DFT results

Task: estimate the revPBE result for scheelite-type SrMoO4 (remark: without LO-TO splitting).
Answer: ω_max(Γ) 864 cm-1
Measurements on it find a highest zone-centre phonon of 888 cm⁻¹ (spontaneous Raman).

Q: What does HSEsol give for orthorhombic Sb2Se3 (space group Pnma, orthorhombic) (remark: without LO-TO splitting)?
A: The ω_max(Γ) is 239 cm-1.
In experiments on it, the highest zone-centre phonon is 213.3 cm⁻¹ (orthorhombic Pbnm, single crystal, Raman spectroscopy).

Task: estimate the revPBE+D3 result for cryolite-type K3YF6 (space group P2_1/c, monoclinic) (remark: without LO-TO splitting).
Answer: ω_max(Γ) 445 cm-1

Task: estimate the PET-MAD, harmonic, on a structure that the potential relaxed and DFT didn't result for hexagonal MgB2 (remark: without LO-TO splitting).
Answer: ω_max(Γ) 605 cm-1

Q: What does optB88-vdW give for KEuGeS4 (space group P21) (remark: without LO-TO splitting)?
A: The ω_max(Γ) is 387 cm-1.

Task: estimate the r2SCANh result for NaCl-type NaBr (remark: without LO-TO splitting).
Answer: ω_max(Γ) 138 cm-1
Experimentally, NaBr (Fm-3m) has a highest zone-centre phonon of 135 cm⁻¹ (film, far-infrared transmission).

Q: What does optB86b-vdW give for orthorhombic PdSe2 (space group Pbca, orthorhombic) (remark: without LO-TO splitting)?
A: The ω_max(Γ) is 199 cm-1.
Measurements on it find a highest zone-centre phonon of 271.5 cm⁻¹ (orthorhombic puckered pentagonal layered, 300 K, Raman).

Task: estimate the PET-OMAD, harmonic, on a structure that the potential relaxed and DFT didn't result for 2H-WSe2 (space group P6_3/mmc, hexagonal) (remark: without LO-TO splitting).
Answer: ω_max(Γ) 304 cm-1
In the lab, it shows a highest zone-centre phonon of 310 cm⁻¹ (resonant Raman scattering).

Q: What does PBE+D3 give for rock-salt SrS (space group Fm-3m) (remark: without LO-TO splitting)?
A: The ω_max(Γ) is 187 cm-1.
In experiments on it, the zone-centre TO phonon is 185 cm⁻¹.

Q: What does r²SCAN give for rock salt SrO (space group Fm-3m, cubic) (remark: without LO-TO splitting)?
A: The ω_max(Γ) is 214 cm-1.
Measurements on it find a highest zone-centre phonon of 227 cm⁻¹ (infrared dielectric response).

Task: estimate the LAK result for rock salt CrN (space group Fm-3m, cubic) (remark: without LO-TO splitting).
Answer: ω_max(Γ) 413 cm-1
In experiments on CrN (Fm-3m), the highest zone-centre phonon is 403 cm⁻¹ (film, 300 K, far-infrared ellipsometry).

Q: What does PET-OMAD, harmonic, on a structure that the potential relaxed and DFT didn't give for monoclinic ZnWO4 (remark: without LO-TO splitting)?
A: The ω_max(Γ) is 876 cm-1.
Experimentally, it has a highest zone-centre phonon of 906.9 cm⁻¹ (wolframite, 298 K, highest Raman-active mode, Ag; infrared modes not listed, Raman spectroscopy).

Task: estimate the r²SCAN result for B1 NbC (remark: without LO-TO splitting).
Answer: ω_max(Γ) 511 cm-1
Measurements on it find a zone-centre TO phonon of 567 cm⁻¹ (zone-centre optical mode, TO and LO not distinguished).

Q: What does revPBE give for rock-salt LaS (space group Fm-3m) (remark: without LO-TO splitting)?
A: The ω_max(Γ) is 244 cm-1.

Q: What does BEEF-vdW give for wurtzite CdSe (space group P6_3mc, hexagonal) (remark: without LO-TO splitting)?
A: The ω_max(Γ) is 170 cm-1.

Q: What does vdW-DF2 give for Na2Ti3O7 (space group P2_1/m, monoclinic) (remark: without LO-TO splitting)?
A: The ω_max(Γ) is 852 cm-1.